First-principles data

When potassium silicide (P3m1) is calculated with rev-vdW-DF2, the V/N is 33.7 Å³/atom. In experiments on KSi (P-43n), the volume is 31.40 Å³/atom (293 K, diffraction).
When h-boron nitride (P6₃/mmc) is calculated with rev-vdW-DF2, the V/N is 8.9 Å³/atom. In experiments on it, the volume is 9.04 Å³/atom (diffraction).
When Sc2CF2 (R-3m) (+2.25% biaxial strain in the (0001) plane, other dimensions held) is calculated with HSE06+D3, the average nearest-neighbor distance ⟨dNN⟩ is 2.237 Å, the minimum distance from C to its nearest neighbors is 2.294 Å and the longest C–X distance (X = first-shell neighbor) is 2.294 Å.
We ran r²SCAN on Au₅AgPt₂ (I4/mmm) and found that its mean density of states in a window of roughly ±0.4 eV centred on EF is 0.390 states/eV per atom.
When CuV₅ (Cmmm) is calculated with PBEsol, the ΘD (elastic) is 408.5 K.
We ran DD-r²SCANH+SOC on AlBi₃Se₆ (R3m) (remark: doubtful: the k-points may have missed a band edge, or a crossing of bands) and found that its theoretical direct band gap is 0.481 eV.
We ran TM on Sn₂AlPd₉ (P3̄m1) and found that its mean density of states in a window of roughly ±0.4 eV centred on EF is 0.616 states/eV per atom and its alloy formation enthalpy from the Pm3̄m parent compounds Pd₃Sn and Pd₃Al is 10.52 meV per atom.
When Mn₈BC₃ (P422) is calculated with HSE06, the V/N is 8.2 Å³/atom.
When Ca₃AsFBr₂ (P4/mmm) is calculated with TM, the E_form is -2.12 eV per atom.
When PbF3 (Fm-3m) is calculated with PBEsol, the V/N is 22.6 Å³/atom.
We ran PBEsol on WMoSi₂C₄ (P3m1) and found that its mean density of states in a window of roughly ±0.2 eV centred on EF is 0.439 states/eV per atom.
We ran PET-OMAD-S+D3(BJ) (machine-learned potential) on Ga₆Se₅S (P3m1) (uniaxial strain ε = +2.4% along [11̄00]) and found that its strain energy is 3.490 meV per atom and its uniaxial stress (tension positive) is 2.047 GPa.
We ran r²SCAN on GaRhSr (P4/nmm) ((001) biaxial strain, ε = +1.5%) and found that its unit-cell parameter a is 4.464 Å, its cell parameter along the c axis is 7.299 Å, its ρ is 5.942 g cm⁻³, its average nearest-neighbor distance ⟨dNN⟩ is 2.736 Å, its minimum distance from Ga to its nearest neighbors is 2.528 Å and its longest Ga–X distance (X = first-shell neighbor) is 2.528 Å.
We ran r²SCAN on MgCaCs₂F₆ (Fm3̄m) and found that its electron effective mass m* is 0.44 m_e.
When CaCsP (P4/nmm) ((001) biaxial strain, ε = +0.5%) is calculated with optB88-vdW, the strain energy is 0.274 meV per atom and the avg. in-plane stress (+ = tension) is 0.242 GPa.
When ZrTlCsBr₆ (R3) is calculated with rVV10, the highest phonon frequency at q = 0 for the cell used in the calculation is 215.7 cm^-1.
When RhRbS₂ (R3m) is calculated with PBEsol on HSE06 bands with spin–orbit coupling, the mean mobility of electrons over crystal directions at 300 K is 108.4 cm²/Vs, the ab-plane electron mobility μe at T = 300 K is 135.7 cm²/Vs, the c-axis electron mobility at 300 K is 53.79 cm²/Vs, the μp at 300 K (isotropic average) is 15.77 cm²/Vs, the hole mobility perpendicular to the c axis at 300 K is 19.74 cm²/Vs and the c-axis μp at 300 K is 7.836 cm²/Vs.
We ran PBEsol on CuNiBa (P6̄m2) and found that its direction-averaged ρλ is 16.76 10⁻¹⁶ Ω m², its product of resistivity and electron mean free path in the ab plane is 13.21 10⁻¹⁶ Ω m², its ρ0 × λ (∥ c) is 36.20 10⁻¹⁶ Ω m², its Poisson's ratio (Voigt–Reuss–Hill average) is 0.308, its isotropic aggregate VP is 3.664 km/s and its aggregate shear-wave velocity VS is 1.931 km/s.
We ran HSE06 on AlGa₃B₃N₇ (R3m) (under 4 GPa) and found that its theoretical energy band gap is 3.98 eV.
We ran SevenNet-l3i5 (machine-learned potential) on Ga₂CuAgS₂Te₂ (C2) and found that its E_form is -0.37 eV per atom.
We ran PET-MAD-S 1.6 (machine-learned potential) on LiAgSc2Se3Te (P1) (remark: without LO-TO splitting) and found that its highest Γ-point phonon frequency is 300 cm^-1.
When CuPt-ordered AlGaAs₂ (R3m) (under 1 GPa) is calculated with MS2, the theoretical energy band gap is 1.36 eV.
We ran SevenNet-l3i5 (machine-learned potential) on SrTiP2O8 (P-3) (remark: without LO-TO splitting) and found that its highest Γ-point phonon frequency is 1129 cm^-1.
When BeCsSb (P6̄m2) is calculated with AM05 (remark: without LO-TO splitting), the highest Γ-point phonon frequency is 480 cm^-1.